According to r²SCAN, monoclinic Nb<sub>2</sub>O<sub>12</sub>Pu<sub>5</sub> in C2/m (remark: the magnetic order is undecided) has a net magnetic moment μ of 1.3 μB per atom.
At the r²SCAN level, λ-lanthanum orthoborate shows a net magnetic moment μ of 0.0 μB per atom.
According to r²SCAN, trigonal BiO<sub>6</sub>RuTc in P312 has a largest local moment of 1.48 μ_B and a μ<sub>0M</sub> of 0.00 T.
According to r²SCAN, rhombohedral Ca<sub>5</sub>Pt<sub>9</sub>Si<sub>4</sub> in R-3m has an atomic volume of 18 A^3/atom.
Experimentally, MgS (Fm-3m) has a density of 2.68 g/cm³ (pycnometry) and a cohesive energy of 4.04 eV per atom (with the zero-point energy taken out). At the r²SCAN level, hexagonal magnesium monosulfide (MgS) in P6<sub>3</sub>mc shows a density of 2.06 g/cm³, an E<sub>compound</sub> − E<sub>competing</sub> phases of 27 meV per atom and a cohesive energy of 3.98 eV per atom.
When Au2K2S4Sn (P-1) is measured, the volume is 26.85 Å³/atom (diffraction). According to r²SCAN+rVV10, triclinic Au<sub>2</sub>K<sub>2</sub>S<sub>4</sub>Sn in P-1 has an atomic volume of 26 A^3/atom.
In experiments on CaC2 (C11 tetragonal, I4/mmm), the density is 2.22 g/cm³. According to r²SCAN, cubic calcium dicarbide (CaC<sub>2</sub>) in Pa-3 has a density of 2.15 g/cm³, an E<sub>compound</sub> − E<sub>competing</sub> phases of 155 meV per atom and a cohesive energy of 5.85 eV per atom.
At the GGA-PBE level, cubic Cu<sub>4</sub>InMg in F-43m shows a formation energy per atom of -0.1 eV per atom.
At the r²SCAN level, PbMgO3 in R3c shows a net magnetic moment μ of 0.0 μB per atom.
According to r²SCAN, monoclinic Cu<sub>7</sub>O<sub>8</sub>Rh<sub>2</sub> in C2/m has an atomic volume of 13 A^3/atom.
According to optB88-vdW, MoSCl in P-1 has an atomic volume of 20 A^3/atom.
According to RPBE against the same mixture, trigonal Co<sub>5</sub>Cu<sub>2</sub>Li<sub>2</sub>O<sub>10</sub> in P-3m1 (compare: mixture) has an energy above the competing-phase mixture (RPBE) of 16 meV per atom.